According to r2SCAN+rVV10, In6BeAs4Se4(102) surface (space group P-42m) has a specific surface energy of 0.64 J/m2. At the Meep, on r2SCAN+rVV10 with the gap of HSE06 level, Ga2Mg2TeSeBr4 (space group R3m) (gap: HSE06, wavelength: 193, period: 100, width: 30, height: 150) shows an ER of the wire-grid polarizer (WGP) at 193 nm of 32.7 dB and a pass-axis transmittance of the wire grid at 193 nm of 29 %. According to Boltzmann equation in the hybrid HSE06, gallium phosphide (space group P42/mnm) has a fractional contribution of the wave-like channel to κ_ph at room temperature (BTE, HSE06 force constants) of 0.15 %, a max-to-min anisotropy ratio of the phonon thermal conductivity at room temperature from HSE06 BTE calculations of 1.38, a smallest principal value of the HSE06 BTE lattice thermal conductivity tensor at room temperature of 51.49 W/(m K), a HSE06 mean relative line width of the phonon modes at room temperature from the Peierls-Boltzmann equation of 0.65 % and a Tr(κ_ph)/3 at room temperature at the HSE06 level of 58.0 W/(m K). Experiment gives GaP (F-43m) a thermal conductivity of 110 W/(m K) (300 K). According to r2SCAN+rVV10, MgSe2 (space group Pnnm) has a net magnetization of 0.00 Bohr magnetons per atom.